First-principles data

At the PBEsol level, rhombohedral ScInAl2Se6 in #146 shows a theoretical smallest direct gap of 1.328 eV.
According to r2SCAN, monoclinic SnGe3O7 in #5 has a theoretical smallest direct gap of 2.556 eV.
According to HSE06@PBE, rock-salt NaF in Fm-3m has a theoretical smallest direct gap of 8.512 eV. In the lab, it shows a band gap of 11.5 eV.
At the HSE06@PBE level, matlockite-type SrFBr in #129 (sheared by +3.6% between the [001] and [110] axes) shows a theoretical smallest direct gap of 6.365 eV.
According to GFN1-xTB (tight binding), tetragonal TiSi5N8 in #82 has a theoretical smallest direct gap of 1.368 eV.
At the GW (G0W0@PBE) level, trigonal ordered Cd0.25Zn0.75S0.5Se0.5 in #156 ((0001) in-plane biaxial strain of -3.6%) shows a theoretical smallest direct gap of 1.263 eV.
At the vdW-DF-C09 level, Ga2AlAs3 in Imm2 (+1.6% uniaxial strain along [010]) shows a theoretical smallest direct gap of 0.827 eV.
According to revTPSS, monoclinic ordered Hf0.25Zr0.75O2 in #6 (+2.4% biaxial strain parallel to (001), zero out-of-plane strain) has a theoretical smallest direct gap of 4.509 eV.